[r2SCAN+SOC] orthorhombic SrCu3Ag2 (space group Imm2, no. 44): mean atomic volume = 18.2 Å³ per atom
[r2SCAN+D3(BJ)] monoclinic Ca2VAsO7 (space group Cm, no. 8), +1% uniaxial strain along [100]: mean atomic volume = 14.4 Å³ per atom
[r2SCAN-L] monoclinic YAlN2 (space group P2/m, no. 10), on the lattice of ScAlN2: calculated electronic band gap = 0.49 eV
[MACE-MPA-0 (machine-learned potential)] dhcp Pd (space group P6_3/mmc, no. 194), +1.6% uniaxial strain along [11-20]: mean atomic volume = 15.6 Å³ per atom [lab value: unstrained Pd (Fm-3m): volume = 14.75 Å³/atom (diffraction)]
[WC] rhombohedral BaPdInGa (space group R3m, no. 160): electronic density of states near the Fermi level (within about 0.2 eV) = 0.749 states/eV per atom, average Fermi velocity = 4.105 10⁵ m/s
[vdW-DF-C09] orthorhombic Ru2CuAl3 (space group Cmmm, no. 65), on the lattice of Ru2AuAl3: electronic density of states near the Fermi level (within about 0.2 eV) = 0.346 states/eV per atom
[LDA] tetragonal ordered In0.5Al0.5Zr3 (space group P4/mmm, no. 123): mean atomic volume = 20.4 Å³ per atom
[LDA] tetragonal Cs2Ba2AsSb (space group P4mm, no. 99), at 2 GPa: calculated electronic band gap = 0.66 eV